Computed values

MS2 predicts that tungsten phosphide (P63/mmc) has an electronic DOS in a window of about ±0.2 eV centered on the Fermi energy of 0.788 states/eV per atom.

HSE06 hybrid DFT predicts that Si3C4 (C2/m) (remark: doubtful: it includes the strain energy of another functional's geometry) has a heat of formation of 0.14 eV per atom.

HISS gives rhodium (+2% biaxial strain in the (110) plane) a mean atomic volume of 13.8 A^3/atom. Experimentally, unstrained Rh (Fm-3m) has a volume of 13.75 Å³/atom (diffraction).

DFT-LDA predicts that ordered K0.2Na0.8Cl (Immm) has a mean atomic volume of 22.0 A^3/atom.

rSCAN gives C7Cl5N (Pc) (remark: doubtful: it includes the strain energy of another functional's geometry) a heat of formation of 0.08 eV per atom.

r2SCAN+SOC predicts that the W-Co-Pt-Ni compound W2CoPtNi2 (P4mm) has a magnetization M of 0.34 μB/atom.

r2SCAN+D3(BJ) predicts that Pt4S3Se3Te2 (Cm) (+3.6% shear strain between [100] and [010]) has an electronic DOS in a window of about ±0.4 eV centered on the Fermi energy of 0.285 states/eV per atom, a strain energy per atom of 3.805 meV/atom and a shear stress component of 1.572 GPa.

PET-OMat-S (machine-learned potential) gives WNi5Al4 (P4/mmm) a lowest Γ-point phonon frequency excluding acoustic modes (imaginary reported as negative) of 78.61 cm-1.

r2SCAN meta-GGA predicts that Nb2CrMn3Co6 (C2/m) has an electronic DOS in a window of about ±0.4 eV centered on the Fermi energy of 0.462 states/eV per atom, a spin polarisation in the vicinity of the Fermi level of 68.47 % and a highest spin magnetic moment among all atomic sites of 3.479 μB.

DFT (PBEsol) predicts that CePt2Zn3 (P6/mmm) has a mean atomic volume of 17.1 A^3/atom.

DD-RSH-CAM predicts that C4H12Br6O4Ta2 (P-1) (-3% biaxial strain in the (001) plane) has a calculated band gap of 4.97 eV.

DFT (PBEsol) predicts that sodium silver gallium sulfide (NaAgGa2S4) (I-42m) has an effective mass of electrons of 0.20 m0.

GFN1-xTB (tight binding) gives GaAl3P4 (Pmm2) (-1.5% biaxial strain in the (100) plane) a mean atomic volume of 21.2 A^3/atom.

r2SCAN meta-GGA predicts that Ti7Mn2 (C2/m) has an electronic DOS in a window of about ±0.2 eV centered on the Fermi energy of 0.906 states/eV per atom.

HSE06 hybrid DFT predicts that KNaPH (P3m1) has a calculated band gap of 1.83 eV.

PET-OMat-S (machine-learned potential) gives the Pd-Ni-Bi compound Pd6NiBi (P4/mmm) a second-order elastic constant C44 of 49.36 GPa, a Poisson's ratio νH in the Hill approximation of 0.386, a vL (polycrystal) of 3.973 km s⁻¹, an aggregate shear-wave velocity VS of 1.715 km s⁻¹ and an elastic-constant Debye temperature TD of 229.0 K.

r2SCAN meta-GGA gives lutetium hafnium zirconium nitride (LuHfZr2N4) (P2/m) (remark: without LO-TO splitting) a maximum zone-center phonon frequency (no LO-TO splitting) of 558 cm-1.

r2SCAN meta-GGA gives Ga2GeO (I-42d) a mean atomic volume of 17.0 A^3/atom.

r2SCAN meta-GGA predicts that hafnium tantalum nitride (Hf3Ta2N5) (C2/m) (+3.6% biaxial strain in the (001) plane) has a mean atomic volume of 11.7 A^3/atom.

DFT (PBEsol) predicts that tantalum niobium vanadium nitride (Ta2Nb2VN5) (P-6m2) (+3% biaxial strain in the (0001) plane) has a calculated band gap of 0.00 eV.

rev-vdW-DF2 predicts that molybdenum rhenium sulfide (MoReS4) (P-6m2) has a magnetization M of 0.07 μB/atom.

PET-OMat-S (machine-learned potential) predicts that the Mn-Pd-Pt compound Mn4Pd4Pt5 (I4/m) has a heat of formation of -0.31 eV per atom.

HSE06 hybrid DFT predicts that TlSb2Se (P-1) has a calculated band gap of 0.00 eV.

N12 gives CeIrCoSi2 (F222) (remark: doubtful: it includes the strain energy of another functional's geometry) an energy per atom referenced to the I-4m2 atomic arrangement of -1.941 meV/atom.